{"compound": "monoclinic HfTiSi₂Ge₂", "space_group": "P2, No. 3", "method": "PBEsol", "density of states within about 0.4 eV of the Fermi level [states/eV per atom]": 0.339}
{"compound": "Ta₂C", "system": "(101̄0) slab, ≈8-Å-thick layer", "method": "LDA", "work function [eV]": 3.33}
{"compound": "rhombohedral LiGaSe₂", "space_group": "R3m, No. 160", "system": "neutral interstitial Se, supercell of 28 atoms", "method": "PBE", "largest shift of a host atom [Å]": 1.080}
{"compound": "tetragonal KNaPdH₄", "space_group": "I4̄m2, No. 119", "method": "PBE", "remark": "doubtful: it includes the strain energy of another functional's geometry", "energy of formation [eV/atom]": -0.24}
{"compound": "ε-HfH2", "space_group": "I4/mmm", "system": "(100) surface, 3.5 Å film", "method": "optB88-vdW", "density of states within about 0.2 eV of the Fermi level [states/eV per atom]": 0.532}
{"compound": "monoclinic TiMoGe₂Si₂", "space_group": "C2, No. 5", "system": "(100) face, d_slab = 4.2 Å", "method": "PBEsol", "theoretical band gap [eV]": 0.00}
{"compound": "rhombohedral NaSn₂As₂", "space_group": "R3̄m, No. 166", "system": "(112̄0) face, d_slab = 8.1 Å", "method": "PBE", "density of states within about 0.2 eV of the Fermi level [states/eV per atom]": 0.593}
{"compound": "trigonal NbWS₃Se", "space_group": "P3m1, No. 156", "system": "neutral W-on-Se antisite defect, supercell of 24 atoms", "method": "PBE", "density of states within about 0.4 eV of the Fermi level [states/eV per atom]": 0.462}
{"compound": "NbAl", "space_group": "Cmmm", "system": "Zn substituting for Al (site 2 of 2), 5.56% Zn", "method": "WC", "density of states within about 0.4 eV of the Fermi level [states/eV per atom]": 0.541}
{"compound": "tetragonal AgInTe₂", "space_group": "P4̄m2, No. 115", "method": "r2SCAN", "bulk modulus [GPa]": 42, "expt.": "AgInTe2 (I-42d): bulk modulus 34.01 GPa (powder)"}
{"compound": "rhombohedral ordered Sn₀.₂₅Ge₀.₆₂₅Si₀.₁₂₅", "space_group": "R3m, No. 160", "system": "neutral Ge-on-Sn antisite defect (next to 4 Ge), supercell of 32 atoms", "method": "PBEsol", "density of states within about 0.4 eV of the Fermi level [states/eV per atom]": 0.075}
{"compound": "orthorhombic ordered WS₁.₅Te₀.₅", "space_group": "Pmn2₁, No. 31", "system": "ultrathin sheet, 3-layer-thick film", "method": "r2SCAN+D3(BJ)", "cleavage energy [J/m2]": 0.56}
{"compound": "γ-GaSe", "space_group": "R3m, No. 160", "method": "rev-vdW-DF2", "energy of formation [eV/atom]": -0.56, "expt.": "GaSe (P-6m2): formation enthalpy -159 kJ/mol (298 K)"}
{"compound": "orthorhombic Fe₂PtNi₉", "space_group": "Cmmm, No. 65", "method": "PBEsol", "remark": "doubtful", "density of states within about 0.4 eV of the Fermi level [states/eV per atom]": 1.091}
{"compound": "monoclinic HfZr₇C₃N₅", "space_group": "Cm, No. 8", "method": "r2SCAN", "volume [Å³/atom]": 12.4}
{"compound": "monoclinic In₂GaAl₃N₆", "space_group": "Cm, No. 8", "system": "Zr substitutional on In (site 1 of 2), 1-in-6 replacement", "method": "PBEsol", "substitution energy [eV]": -1.90}
{"compound": "orthorhombic ordered Zr₀.₅Ti₀.₅Si", "space_group": "Pmc2₁, No. 26", "system": "(010) face, d_slab = 10.4 Å", "method": "optB88-vdW", "theoretical band gap [eV]": 0.00}
{"compound": "monoclinic SnSi₃CGe₃", "space_group": "Cm, No. 8", "method": "PET-MAD-S 1.6 (machine-learned potential)", "shear modulus (Hill average) [GPa]": 56.25, "Young's modulus (Hill average) [GPa]": 138.7, "Poisson's ratio (Hill average)": 0.233, "Vickers hardness (empirical estimate) [GPa]": 8.494, "longitudinal speed of sound in a polycrystal [km/s]": 5.945, "transverse speed of sound in a polycrystal [km/s]": 3.507}
{"compound": "trigonal In₄TeSeS₂", "space_group": "P3m1, No. 156", "system": "neutral vacant Te site, -1.5% biaxial strain in the (0001) plane of the ordered structure, 32-atom supercell, referenced to the pure elements", "method": "PET-OMAD-S+D3(BJ) (machine-learned potential)", "defect formation energy [eV]": 1.24}
{"compound": "A15 Zr₃Sn", "system": "neutral vacant Zr site, supercell of 32 atoms", "method": "PBEsol", "mean outward shift of the defect site's first shell of neighbours [Å]": -0.012, "largest shift of a host atom [Å]": 0.256}
{"compound": "rhombohedral InGaAl₂P₄", "space_group": "R3m, No. 160", "system": "(112̄0) face, d_slab = 3.9 Å", "method": "r2SCAN", "ionization energy [eV]": 6.01}
{"compound": "FeSi-type CoSi", "method": "RPBE", "theoretical gap between filled and empty levels [eV]": 0.000}
{"compound": "trigonal ordered Sn₀.₂₅Si₀.₇₅", "space_group": "P3m1, No. 156", "system": "(112̄0) face, 8.1 Å slab, dangling bonds saturated with H", "method": "LDA", "remark": "doubtful: it includes the strain energy of another functional's geometry", "surface energy relative to the bulk and H2 molecules [J/m²]": 0.013}
{"compound": "Hf₂ZrS₆", "system": "neutral vacant S site (next to 3 Hf) in a sheet, supercell of 27 atoms", "method": "PBE", "work function [eV]": 4.96}
{"compound": "monoclinic ordered Hg₀.₂Mg₀.₈S", "space_group": "Cm, No. 8", "system": "P substitutional on S (site 2 of 5), 1-in-15 replacement", "method": "LAK", "remark": "doubtful: the moment doesn't fit the electron count, so bands are partly filled on this k-mesh", "net spin moment of the cell [μB]": 0.556, "largest spin moment on one atom [μB]": 0.112}
{"compound": "orthorhombic YNiO₃ perovskite", "system": "neutral vacant O site (4-fold site), supercell of 40 atoms", "method": "r2SCAN", "remark": "doubtful: the moment doesn't fit the electron count, so bands are partly filled on this k-mesh", "theoretical gap between filled and empty levels [eV]": 0.000}
{"compound": "Fe3CoPdNi", "space_group": "Amm2", "system": "(010) surface, 7.3 Å film", "method": "EAM (force field)", "surface energy [J/m2]": 1.72}
{"compound": "CuNi3", "space_group": "Pm-3m", "system": "(111) surface, 10.1 Å film", "method": "PET-OMat-S (machine-learned potential)", "surface energy [J/m2]": 1.91}
{"compound": "Sc2GaAl3N6", "space_group": "C2/m", "system": "(100) surface, 13.6 Å film", "method": "PBE", "surface energy [J/m2]": 2.32}
{"compound": "C11b WSi₂", "system": "neutral Si-on-W antisite defect, supercell of 27 atoms", "method": "LDA", "mean outward shift of the defect site's first shell of neighbours [Å]": 0.029, "largest shift of a host atom [Å]": 0.046}
{"compound": "HgTe", "space_group": "F-43m", "system": "(110) surface, 6.9 Å film", "method": "HSE06", "ionization energy [eV]": 5.29, "expt.": "HgTe (F-43m): ionisation energy 5.5 eV (photoelectric threshold)"}
{"compound": "InGaAlAs3", "space_group": "P3m1", "system": "(11-20) surface, 8.2 Å film", "method": "LDA", "ionization energy [eV]": 5.28}